First-principles data

2H-Si by PBEsol (remark: doubtful: the gap is so narrow that the bands may be inverted) => m_e* 0.27 m₀; vs experimental value: Si (phase not stated): electron mass 0.19 m_e (light electrons (smaller of two masses))
T2-MgAl2C2 [P-3m1] by PBE+D3 => cell volume per atom 11.3 Å3/atom; vs experimental value: volume 11.49 Å³/atom (298 K, diffraction)